{"formula": "Hf2ZrSe6", "sg": "P-3m1", "case": "neutral Hf-on-Zr antisite, 36-atom cell, from the pure elements", "xc": "PBE+D3(BJ)", "formation energy E_f [eV]": 0.0}
{"formula": "PtGe₂ (platinum digermanide)", "sg": "#58", "xc": "RPBE", "density of states within about 0.2 eV of the Fermi energy [states/eV per atom]": 0.345}
{"formula": "Ni₂Al₅", "sg": "#12", "xc": "r2SCAN+rVV10", "remark": "doubtful: it includes the strain energy of another functional's geometry", "E_f [eV atom⁻¹]": -0.3}
{"formula": "Ta₂O₅ (tantalum(V) oxide)", "sg": "#65", "case": "(010) surface plane, 13.1 Å film", "xc": "HSE06@PBE", "E_vac − E_CBM [eV]": 4.0, "measured": "Ta2O5 (phase not stated): electron affinity = 3.3 eV"}
{"formula": "MoSSe", "sg": "Cm", "xc": "PBE+D3(BJ)", "cell length a [Å]": 12.46, "length of lattice vector b [Å]": 3.217, "lattice parameter c [Å]": 11.12, "D_calc [g/cc]": 6.225, "avg. NN distance r_NN [Å]": 2.440, "lattice parameter β (conventional cell) [degrees]": 97.67}
{"formula": "griceite (lithium fluoride)", "case": "(001) surface plane, 4.0 Å film", "xc": "PET-OMAD-S+D3(BJ) (machine-learned potential)", "specific surface energy [J m-2]": 0.7, "measured": "LiF (Fm-3m): surface energy = 0.34 J/m² (single crystal, solid-vapour)"}
{"formula": "Nb (columbium)", "sg": "#229", "case": "(111) surface plane, 10.5 Å film", "xc": "PET-OMAD-S (machine-learned potential)", "specific surface energy [J m-2]": 2.4, "measured": "Nb (Im-3m): mean surface energy = 2.1 J/m² (high temperature, near melting point)"}
{"formula": "ZnIn₂GeO₆", "sg": "#148", "case": "neutral In-on-Ge antisite defect, 40-atom cell", "xc": "PBE", "mean outward NN displacement Δr around the defect [Å]": 0.187, "maximum atomic displacement in the host lattice [Å]": 0.195}
{"formula": "Cu₂InAlO₄", "sg": "#164", "case": "(101̄0) surface plane, 8.0 Å film", "xc": "PBEsol", "E_vac − E_CBM [eV]": 4.5}
{"formula": "V₂MoRu", "sg": "#225", "xc": "LDA", "density of states within about 0.2 eV of the Fermi energy [states/eV per atom]": 0.556}
{"formula": "BN (boron nitride)", "sg": "#187", "xc": "LDA", "atomic volume [Å³/atom]": 9, "measured": "BN (F-43m): volume = 5.91 Å³/atom (diffraction)"}
{"formula": "KCd₁₃", "sg": "#226", "case": "In at the Cd position (12-fold site), 1 in 26", "xc": "r2SCAN", "remark": "doubtful: it includes the strain energy of another functional's geometry", "energy of substitution [eV]": 0.3}
{"formula": "Ba2IrO4", "sg": "I4/mmm", "case": "(001) surface, 19.6 Å film", "xc": "LDA", "WF [eV]": 2.4}
{"formula": "AlBPN", "sg": "#26", "xc": "PBE+D3(BJ)", "remark": "doubtful: it includes the strain energy of another functional's geometry", "E_f [eV atom⁻¹]": -0.6}
{"formula": "Ga₇As₃PSb₃", "sg": "#1", "case": "Be at the Ga position (site 4 of 7), 1 in 14", "xc": "PBEsol", "remark": "doubtful: it includes the strain energy of another functional's geometry", "energy of substitution [eV]": 0.4}
{"formula": "Cs₂Pb₂Sn₂O₇", "sg": "#147", "xc": "PBEsol", "remark": "doubtful", "hole effective mass m_h* harmonically averaged over directions [m_e]": 4.164}
{"formula": "BaMg2", "case": "(10-10) film, about 11 Å thick", "xc": "PBEsol", "density of states within about 0.2 eV of the Fermi energy [states/eV per atom]": 0.975}
{"formula": "CsKH₂F₄", "sg": "#97", "xc": "HSE06@PBE", "theoretical energy band gap [eV]": 8.6}
{"formula": "TaMoS₂Se₂", "sg": "#6", "case": "atomically thin sheet, 2 layers", "xc": "PBE+D3(BJ)", "WF [eV]": 5.7}
{"formula": "MgAl₂H₈ (magnesium tetrahydroaluminate)", "sg": "#164", "case": "atomically thin sheet, 2 layers", "xc": "LDA", "cleaving energy [J m-2]": 0.4}
{"formula": "Li₁₅Si₄", "sg": "#220", "case": "neutral Si vacancy, 38-atom cell, Li-rich", "xc": "PBEsol", "formation energy E_f [eV]": -0.1}
{"formula": "ZrSnS₂TeSe", "case": "atomically thin sheet", "xc": "PBE", "theoretical energy band gap [eV]": 0.0}
{"formula": "NbMoS₄", "sg": "#8", "case": "atomically thin sheet, 1 layer", "xc": "PBE", "ionization potential (IP) [eV]": 6.0}
{"formula": "rock salt caesium chloride", "case": "(001) surface plane, 13.8 Å film", "xc": "LDA", "E_vac − E_CBM [eV]": 1.4}
{"formula": "In₃PSb₂", "sg": "#44", "case": "(010) surface plane, 20.1 Å film", "xc": "PBE", "E_vac − E_CBM [eV]": 4.3}
{"formula": "2H-GaCuO2", "sg": "P63/mmc", "case": "(10-10) surface, 10.5 Å film", "xc": "PBE", "theoretical E_g (direct) [eV]": 1.016, "measured": "bulk GaCuO2 (Pna21): band gap = 1.47 eV (powder, diffuse reflectance absorption edge)"}
{"formula": "ThPt₂Si₂", "sg": "#129", "case": "(100) surface plane, 8.5 Å film", "xc": "r2SCAN", "density of states within about 0.2 eV of the Fermi energy [states/eV per atom]": 0.539}
{"formula": "Au₂Cu", "sg": "#164", "case": "(0001) surface plane, 20.1 Å film", "xc": "WC", "theoretical energy band gap [eV]": 0.0}
{"formula": "WRuIr₂O₈", "sg": "#65", "case": "neutral Ir vacancy, 24-atom cell", "xc": "optB88-vdW", "density of states within about 0.4 eV of the Fermi energy [states/eV per atom]": 0.384}
{"formula": "Ta₂AsP", "sg": "#44", "case": "(010) surface plane, 6.8 Å film", "xc": "PBE", "specific surface energy [J m-2]": 2.4}
{"formula": "orthorhombic ruthenium diboride", "case": "(100) surface plane, 7.1 Å film", "xc": "MACE-MPA-0 (machine-learned potential)", "specific surface energy [J m-2]": 2.4}
{"formula": "CsRb₃F₄", "sg": "#221", "xc": "r2SCAN", "theoretical energy band gap [eV]": 5.9}